Computed values

lead cadmium tin selenide (PbCdSn₂Se₄) in P2/m
functional: HISS
volume: 26 Å³/atom

α-quartz SiO₂ in P3₂21, (0001) in-plane biaxial strain of +2%
functional: PBEsol
volume: 13 Å³/atom
experimental value: unstrained SiO2 (P3221): volume = 12.54 Å³/atom (diffraction)

NbCrN in P4/nmm, +2% uniaxial strain along [001]
functional: optB88-vdW
volume: 11 Å³/atom
experimental value: unstrained NbCrN (P4/nmm): volume = 11.36 Å³/atom (diffraction)

V₄CrFe intermetallic in P4/mmm, (001) in-plane biaxial strain of +1%
functional: HSE06
volume: 12 Å³/atom

HfZrTiS6 in P3m1
functional: r2SCAN+D3(BJ)
volume: 21 Å³/atom

TiTaWAl in P4mm
functional: rSCAN
volume: 16 Å³/atom

Fe3Se in Cmcm
functional: SevenNet-0 (machine-learned potential)
remark: doubtful: it relaxed to a cell whose proportions differ from the given one's by over 8%
volume: 14 Å³/atom

Zr₂AgAl intermetallic in Pmm2
functional: LDA
volume: 18 Å³/atom

ordered Ga₀.₇₅Al₀.₂₅P₀.₇₅Sb₀.₂₅ in R3m
functional: PET-OMat-S (machine-learned potential)
volume: 23 Å³/atom

zirconium nickel phosphide (Zr₂NiP) in Amm2
functional: PBEsol
volume: 16 Å³/atom

AlB2-type YSi₂, under uniaxial strain of -0.8% in the [0001] direction
functional: PBEsol
volume: 19 Å³/atom
experimental value: unstrained YSi2 (P6/mmm): volume = 17.53 Å³/atom (diffraction)

TiNbZn₆ intermetallic in P4/mmm
functional: r²SCAN
volume: 15 Å³/atom

barium zinc oxide (BaZnO₂) in Cmcm
functional: PET-OMAD-S (machine-learned potential)
volume: 15 Å³/atom
experimental value: BaZnO2 (P3121): volume = 16.84 Å³/atom (diffraction)

SnHg₃SeTe₃ in P4/mmm
functional: PET-OMAD-S (machine-learned potential)
volume: 27 Å³/atom

cesium selenide (Cs₂Se) in Fm3̄m
functional: MS0
volume: 51 Å³/atom

Ta2NbRu in P4/mmm
functional: r2SCAN+SOC
volume: 17 Å³/atom

Zr₃NiCu₂Al₃ intermetallic in P6̄2m
functional: EAM (force field)
volume: 16 Å³/atom

Au2Si in Fm-3m
functional: r²SCAN
volume: 18 Å³/atom

strontium magnesium cadmium nitride (SrMgCdN₂) in I4mm
functional: MACE-MPA-0 (machine-learned potential)
volume: 18 Å³/atom

gallium sulfide (GaS) in R3̄m
functional: rev-vdW-DF2
volume: 22 Å³/atom
experimental value: GaS (P63/mmc): volume = 21.57 Å³/atom (diffraction)

calcium tungsten oxide (CaWO₄) in P2/c
functional: PBEsol
volume: 13 Å³/atom
experimental value: CaWO4 (I41/a): volume = 13.02 Å³/atom (298 K, diffraction)

In4N3P in I-42m
functional: r²SCAN
volume: 18 Å³/atom

W2SO5 in P4mm, +1% biaxial strain in the (110) plane
functional: PBE0
volume: 20 Å³/atom

barium zinc titanium selenide (BaZnTiSe₄) in P4/nbm
functional: PBEsol
volume: 28 Å³/atom